DFT results

optPBE-vdW predicts that MgFe2O3 (C2/m) (remark: not the ground state; doubtful: it includes the strain energy of another functional's geometry) has a formation energy of -1.66 eV per atom.
PBEsol+DMFT predicts that RuNa2O2Cl4 (I4/mmm) has a largest lasting moment of a d shell in the paramagnet of 0.021 μB and a largest instantaneous moment of a d shell of 1.528 μB.
optB88-vdW gives CdI2-type tin diselenide a calculated smallest direct gap of 0.445 eV. Experimentally, SnSe2 (P-3m1) has a smallest direct gap of 1.97 eV (CdI2 type, single crystal, 77 K, allowed direct transitions, optical absorption edge).
LDA gives AlNiRuZr (F-43m) a density of states within about 0.2 eV of the Fermi level of 0.666 states/eV per atom and a mean Fermi velocity of 3.856 10⁵ m/s.
HSE06 predicts that CdAuLaSb2 (P3m1) (at the lattice parameters of LaAuZnSb2) has a calculated smallest direct gap of 0.524 eV.
rVV10 predicts that ScY3O (Pm-3m) has a volume of 23.2 Å³ per atom.
PBEsol gives WO3 (P-421m) (+1.5% biaxial strain in the (001) plane) a volume of 14.0 Å³ per atom. In experiments on unstrained WO3 (P21/c), the volume is 13.22 Å³/atom (diffraction).
LDA gives Sb3O4Br (P4/mmm) a hole mass (harmonic mean over directions) of 1.288 m_e.
PBEsol gives LaAgSb2 (P4/nmm) (remark: without LO-TO splitting) a highest zone-center phonon of 160 cm⁻¹. When it is measured, the highest zone-centre phonon is 151 cm⁻¹ (single crystal, 295 K, Raman).
SevenNet-l3i5 (machine-learned potential) gives In2AuPd (P4/mmm) (at p = 15 GPa) (remark: doubtful: it relaxed to a cell whose proportions differ from the given one's by over 8%) a volume of 17.4 Å³ per atom.
LDA predicts that BiLaNa2S4 (P2/m) has a hole mass (harmonic mean over directions) of 0.507 m_e.
HSE06 predicts that Ga2La3 (I4/mmm) ((001) plane strained biaxially by -1.5%) has a calculated band gap of 0.00 eV.
evGW0@r²SCAN predicts that monoclinic copper germanium sulfide has a calculated band gap of 0.57 eV. In experiments on it, the band gap is 1.59 eV (exciton photoluminescence).
Stillinger-Weber (force field) gives Cd3Zn4Se7 (R3m) a volume of 24.7 Å³ per atom.
SevenNet-l3i5 (machine-learned potential) predicts that LaCuO3 (Ama2) has a shear modulus (Hill average) of 42.95 GPa, a Young's modulus (Hill average) of 114.2 GPa, a Poisson's ratio (Hill average) of 0.330, a longitudinal speed of sound in a polycrystal of 5.368 km/s, a transverse speed of sound in a polycrystal of 2.704 km/s and an elastic Debye temperature of 373.1 K.
PBEsol predicts that MgGa2Se4 (magnesium gallium selenide) (P-42m) has a formation energy of -0.74 eV per atom.
PET-OMAD-S (machine-learned potential) gives Ga5As4Sb (Imm2) a bulk modulus of 60 GPa.
HISS predicts that In4ScLuS8 (C2/m) ((010) plane strained biaxially by -1%) has a calculated band gap of 0.00 eV.
r²SCAN predicts that anatase TiO2 (I41/amd) (-0.8% uniaxial strain along [001]) (remark: doubtful: two programs disagree under PBEsol) has a mean lattice thermal conductivity at 300 K of 10.34 W/(m K), a lattice thermal conductivity across the c axis at 300 K of 11.89 W/(m K) and a mean lattice thermal conductivity at 300 K with a single isotope of each element of 10.38 W/(m K). In the lab, TiO2 (I41/amd) shows a thermal conductivity of 13.9 W/(m K) (film, 345 nm, in the basal plane, 295 K, beam-offset time-domain thermoreflectance). In the lab, TiO2 (anatase, I41/amd) shows a thermal conductivity of 5.7 W/(m K) (300 nm polycrystalline sputtered film, through-thickness, electrical conductivity below 3 S/m, pulsed light heating thermoreflectance).
PBEsol+D3 predicts that Li2GeSe3 (Imm2) ((001) plane strained biaxially by +2%) (remark: without LO-TO splitting) has a highest zone-center phonon of 399 cm⁻¹.
r²SCAN predicts that AgBaP (P63/mmc) has a volume of 26.1 Å³ per atom. Measurements on AgBaP (P63/mmc) find a volume of 25.76 Å³/atom (diffraction).
HSE06 predicts that GdTeSe2O (P4/nmm) (+3.6% shear strain between [100] and [001]) has a calculated band gap of 0.00 eV.
HSE06 gives VMo2HfC4 (P4/mmm) a calculated band gap of 0.00 eV.
HSE06 predicts that SnMnIn2S4 (I-42m) has an electron effective mass of 0.29 electron masses.